Computed values

formula	space group	case	theory	theoretical band gap [eV]	experiment
MoTaSe4	P2/m	under 1 GPa pressure	r²SCAN+rVV10	0.00	-
AlGaAu6H12	R-3m	-	rev-vdW-DF2	0.00	-
10H-SiC	P3m1	ε_[1-100] = +2%, uniaxial	GFN1-xTB (tight binding)	2.23	unstrained SiC (α, P63mc): band gap 3.1 eV (0 K)
TlLuSe2	R-3m	in the ScTlSe2 lattice	GGA-PBEsol	0.60	-
Zn2Mg2Se3Te	Cm	in the Mg2Cd2Se3Te lattice	HSE06@PBE	1.84	-
TiCaO2Cl2	Pmm2	-	PBEsol0	3.42	-
WMoSi4	P2	-1.5% biaxial strain in the (001) plane	HSE	0.48	-
SnGe2	P6/mmm	-	DFT-LDA	0.00	-
SrBiSbO6	P312	-	GGA-PBE	1.61	-
MgSnAs2	R3m	+0.75% uniaxial strain along [11-20]	GGA-PBE	0.00	-
Sb2S3	-	free-standing 2D crystal	TPSS	1.31	-
MgZrO3	Pm-3m	-	GGA-PBE	0.70	-
GaCuSiO4	Cc	+3% biaxial strain parallel to (001), zero out-of-plane strain	GGA-PBE	0.75	-
alpha-MoO3	-	shear strain of +3.6% between the [010] and [100] directions	PBE0@PBE	4.03	unstrained MoO3 (orthorhombic alpha-MoO3, Pnma): band gap 3.2 eV
Cu2InAlO4	Imm2	-2% biaxial strain in the (100) plane	GGA-PBEsol	1.20	-
SnZr2HfO8	I-4	-	HSE06@PBE	5.53	-
Si3Ge5	Pm	under biaxial strain of +2% in the (010) plane	GGA-PBE	0.00	-
ZnMgO2	C2/m	+3% strain along [010], no Poisson relaxation	PBE0	4.35	ZnMgO2 (alloy, P63mc): band gap 4.5 eV (film)
NiS	Fm-3m	under biaxial strain of -1% in the (001) plane	r²SCAN	0.00	unstrained NiS (hexagonal NiAs-type, low-temperature phase, P63/mmc): band gap 0.15 eV (single crystal, optical reflectivity)
Bi2Se	P-3m1	under biaxial strain of +2% in the (10-10) plane	GGA-PBE	0.00	-
GaIn3P4	P-43m	-	HSEsol	1.61	In0.75Ga0.25P (P63mc): band gap 1.6 eV (nanostructure, 10 K, photoluminescence assigned to band-to-band emission)
HfZr	P-3m1	on the lattice of ZrTi	GGA-PBE	0.00	-
Lu2O3	P6/mmm	-	GGA-PBE	1.99	Lu2O3 (Ia-3): band gap 5.5 eV
Zn4GeSiO8	I-4	+2% uniaxial strain along [110]	GGA-PBE	2.19	-
InAl5P6	P31m	-	HSE06@PBE	2.57	-
A-type La2O3	-	under biaxial strain of -1.6% in the (0001) plane	HSE	5.34	unstrained La2O3 (P-3m1): band gap 5.5 eV
cubic perovskite CsCaF3	Pm-3m	+3.38% shear strain between [110] and [001]	GGA-PBE	6.92	-
InCaNH2	P-6m2	-	WC	0.52	-
Zn6SeTe5	P3m1	-	HSE06@PBE	1.60	-
Sn2NiCu3Ag2	Amm2	under biaxial strain of -1% in the (001) plane	LAK	0.00	-
Hf2SrBaO6	P4/mmm	under 10 GPa pressure	HSEsol	5.13	-
GaN	-	under 16 GPa pressure	HSE06@PBE	3.81	GaN (2H, P63mc) at ambient pressure: band gap 3.44 eV (direct)